Calculated properties

Cs2NiTe2 (space group Cmmm) | r2SCAN+rVV10 | E_form -0.84 eV atom⁻¹
Sn(SeO3)2 (space group P-3) | r2SCAN+rVV10 | bulk modulus 32 GPa
TiC53 (space group F-43m) | DFT-HSE06 | E_form 0.24 eV atom⁻¹
CaO (space group P4/mmm) | DFT-r2SCAN | bulk modulus 99 GPa; vs experimental value: CaO (rock salt, Fm-3m): bulk modulus 112.5 GPa (298 K, adiabatic, from single-crystal elastic constants, ultrasonic pulse)
RbTaNb12O33 (space group Pmmm) | DFT-r2SCAN | magnetic moment 0.00 Bohr magnetons per atom
ThHfO4 (010) (space group C2/c) | DFT-r2SCAN | VBM depth below vacuum 7.05 eV
GaO (space group Pbca) | the Wannier-Mott model (on r2SCAN's masses and permittivity) (remark: by the Wannier-Mott model) | computed binding energy of the exciton associated with the optical gap 0.13 eV
LiCa2Ni2 (space group R-3m) | DFT-r2SCAN (remark: the magnetic order is undecided) | magnetic moment 0.08 Bohr magnetons per atom
ZrAg3 (space group I4/mmm), (301) surface | DFT-r2SCAN | E_surf 1.38 J/m²
YCu2 (11-22) (space group P6/mmm) | DFT-r2SCAN | E_vac − EF 3.45 eV
CuZnBeAlTe4 (space group I-4) | r2SCAN+rVV10 | shear elastic modulus 30 GPa | Young's modulus of elasticity 76 GPa
K2MgGe (space group P21/m), NSP calculation | DFT-r2SCAN | D_calc 2.11 g/cm^3 | cohesion energy 1.98 eV atom⁻¹ | density of states at the Fermi level 0.033 per eV per atom
Be2GaPN4 (space group I-4) | DFT-HSE06 | magnetic moment 0.00 Bohr magnetons per atom
Fe(SO4)F (space group P4/n) | DFT-r2SCAN | maximum local moment m_max 3.97 μB | magnetisation μ0M 0.00 T | magnetic energy difference ΔE = E_other − EFM (lowest-energy other order) -90 meV per magnetic atom; vs experimental value: Fe(SO4)F (C2/c): ordered moment 4.32 μB (for Fe, 2 K, neutron powder diffraction)
GeS (space group P213) | r2SCAN+rVV10 | D_calc 3.88 g/cm^3 | energy above the convex hull of competing phases 66 meV atom⁻¹ | cohesion energy 3.80 eV atom⁻¹; vs experimental value: GeS (Pnma): cohesive energy 715 kJ/mol (heats of formation); GeS (amorphous): density 3.31 g/cm³ (freshly precipitated powder)
Pt5In3 (space group R3m) | DFT-r2SCAN | V/N 18.8 Å³/atom
CuCrO4 (space group P-1) | r2SCAN+U+rVV10 | D_calc 3.52 g/cm^3
ZnGe2S3 (space group Imm2) | DFT-r2SCAN | V/N 24.2 Å³/atom
Ti3Ta2Ir3O (11-22) (space group P63/mcm) | DFT-PBEsol | E_vac − EF 4.33 eV
AuReN2 (space group P-6m2) | DFT-r2SCAN | bulk modulus 274 GPa
Ac2Ir2O7 (space group Fd-3m) | DFT-r2SCAN (remark: the magnetic order is undecided) | maximum local moment m_max 0.36 μB | magnetisation μ0M 0.00 T | abs(P(EF)) 0.00 % | magnetic energy difference ΔE = E_other − EFM (lowest-energy other order) -2 meV per magnetic atom
Ni6Cd3Sn2 (space group C2/m) | DFT-r2SCAN | magnetic moment 0.00 Bohr magnetons per atom
La2Y5Hf6N15 (110) (space group Cm) | DFT-r2SCAN | E_surf 1.78 J/m²
MoO3 (02-21) (space group R3c) | DFT-r2SCAN | E_surf 0.58 J/m²